BaSm2CoO5 (No. 71) by PBEsol+DMFT at 600 K, paramagnetic (remark: 4f moments left out; 4f levels left out) -> largest instantaneous local moment along one axis by DMFT 2.87 μB, paramagnet's largest lasting local moment along one axis by DMFT 2.83 μB, gap of the paramagnet by DMFT 2.03 eV
SrPbMnS4 (No. 43) by PBEsol+DMFT at 600 K, paramagnetic -> largest instantaneous local moment along one axis by DMFT 4.74 μB, paramagnet's largest lasting local moment along one axis by DMFT 4.71 μB, gap of the paramagnet by DMFT 1.31 eV
super-tetragonal BiFeO3 by PBEsol+DMFT at 600 K, paramagnetic -> largest instantaneous local moment along one axis by DMFT 4.70 μB, paramagnet's largest lasting local moment along one axis by DMFT 4.67 μB, gap of the paramagnet by DMFT 2.0 eV
Fe2O2(TeO3) (No. 14) by PBEsol+DMFT at 600 K, paramagnetic -> largest instantaneous local moment along one axis by DMFT 4.74 μB, paramagnet's largest lasting local moment along one axis by DMFT 4.71 μB, gap of the paramagnet by DMFT 3.3 eV
LiNiO2 (C2/m) by r2SCAN+DMFT at 600 K, paramagnetic -> largest instantaneous local moment along one axis by DMFT 1.31 μB, paramagnet's largest lasting local moment along one axis by DMFT 0.95 μB, gap of the paramagnet by DMFT 0.0 eV; vs experimental value: LiNiO2 (R-3m): band gap = 0.4 eV (powder)
Zn4CoO5 (P3m1) by PBEsol+DMFT at 600 K, paramagnetic -> largest instantaneous local moment along one axis by DMFT 2.88 μB, paramagnet's largest lasting local moment along one axis by DMFT 2.86 μB, gap of the paramagnet by DMFT 1.9 eV; vs experimental value: Zn0.8Co0.2O (alloy, wurtzite, P63mc): band gap = 3.17 eV (nanostructure, UV-Vis absorption)
Li2Mn3O7 (No. 2) by PBEsol+DMFT at 600 K, paramagnetic -> largest instantaneous local moment along one axis by DMFT 3.14 μB, paramagnet's largest lasting local moment along one axis by DMFT 2.94 μB, paramagnet's gap by DMFT 2.1 eV
spinel ZnMn2O4 by PBEsol+DMFT at 600 K, paramagnetic -> largest instantaneous local moment along one axis by DMFT 3.97 μB, paramagnet's largest lasting local moment along one axis by DMFT 3.90 μB, gap of the paramagnet by DMFT 2.08 eV; vs experimental value: band gap = 1.7 eV (spinel, p-type)
SrMnO3 (No. 221) by PBEsol+DMFT at 600 K, paramagnetic -> largest instantaneous local moment along one axis by DMFT 3.12 μB, paramagnet's largest lasting local moment along one axis by DMFT 2.92 μB, gap of the paramagnet by DMFT 1.44 eV; vs experimental value: SrMnO3 (4H hexagonal perovskite, P63/mmc): band gap = 2.5 eV (film, UV-Vis transmission)
BaCoO2 (No. 152) by PBEsol+DMFT at 600 K, paramagnetic -> largest instantaneous local moment along one axis by DMFT 2.86 μB, paramagnet's largest lasting local moment along one axis by DMFT 2.83 μB, gap of the paramagnet by DMFT 2.6 eV
pyrophanite (MnTiO3) (No. 148) by PBEsol+DMFT at 600 K, paramagnetic -> largest instantaneous local moment along one axis by DMFT 4.84 μB, paramagnet's largest lasting local moment along one axis by DMFT 4.82 μB
LuVO3 perovskite by PBEsol+DMFT at 600 K, paramagnetic -> largest instantaneous local moment along one axis by DMFT 2.14 μB, paramagnet's largest lasting local moment along one axis by DMFT 1.92 μB, gap of the paramagnet by DMFT 0.95 eV
MgNiSnO4 (No. 74) by r2SCAN+DMFT at 600 K, paramagnetic -> largest instantaneous local moment along one axis by DMFT 1.91 μB, paramagnet's largest lasting local moment along one axis by DMFT 1.88 μB, paramagnet's gap by DMFT 3.3 eV
CaCo2O4 (No. 88) by PBEsol+DMFT at 600 K, paramagnetic -> largest instantaneous local moment along one axis by DMFT 2.22 μB, paramagnet's largest lasting local moment along one axis by DMFT 2.03 μB, gap of the paramagnet by DMFT 0.91 eV
ferrous pseudobrookite (FeTi2O5) by PBEsol+DMFT at 600 K, paramagnetic -> largest instantaneous local moment along one axis by DMFT 3.86 μB, paramagnet's largest lasting local moment along one axis by DMFT 3.80 μB, gap of the paramagnet by DMFT 1.1 eV
Ca6NbO8 (No. 225) by r2SCAN+DMFT at 600 K, paramagnetic -> largest instantaneous local moment along one axis by DMFT 1.46 μB, paramagnet's largest lasting local moment along one axis by DMFT 0.87 μB
Rb2MnF5 (P4/mmm) by PBEsol+DMFT at 600 K, paramagnetic -> largest instantaneous local moment along one axis by DMFT 3.96 μB, paramagnet's largest lasting local moment along one axis by DMFT 3.91 μB
CrVO4-III by PBEsol+DMFT at 600 K, paramagnetic -> largest instantaneous local moment along one axis by DMFT 3.05 μB, paramagnet's largest lasting local moment along one axis by DMFT 2.90 μB, gap of the paramagnet by DMFT 2.09 eV; vs experimental value: optical gap = 2.62 eV (from a Tauc plot for direct transitions, at room temperature, by optical absorption, on a pressed polycrystalline pellet)
PdCr2O6 (No. 58) by PBEsol+DMFT at 600 K, paramagnetic -> largest instantaneous local moment along one axis by DMFT 2.33 μB, paramagnet's largest lasting local moment along one axis by DMFT 1.91 μB, gap of the paramagnet by DMFT 0.0 eV
Ba3Ni2O6 (No. 139) by r2SCAN+DMFT at 600 K, paramagnetic -> largest instantaneous local moment along one axis by DMFT 1.43 μB, paramagnet's largest lasting local moment along one axis by DMFT 0.88 μB, gap of the paramagnet by DMFT 0.0 eV
V2WO6 (No. 136) by PBEsol+DMFT at 600 K, paramagnetic -> largest instantaneous local moment along one axis by DMFT 2.15 μB, paramagnet's largest lasting local moment along one axis by DMFT 1.90 μB, gap of the paramagnet by DMFT 0.7 eV
BaEr2CoO5 (No. 71) by PBEsol+DMFT at 600 K, paramagnetic (remark: 4f moments left out; 4f levels left out) -> largest instantaneous local moment along one axis by DMFT 2.86 μB, paramagnet's largest lasting local moment along one axis by DMFT 2.82 μB, gap of the paramagnet by DMFT 2.27 eV
MnSnF4 (No. 2) by PBEsol+DMFT at 600 K, paramagnetic -> largest instantaneous local moment along one axis by DMFT 4.93 μB, paramagnet's largest lasting local moment along one axis by DMFT 4.92 μB, gap of the paramagnet by DMFT 4.57 eV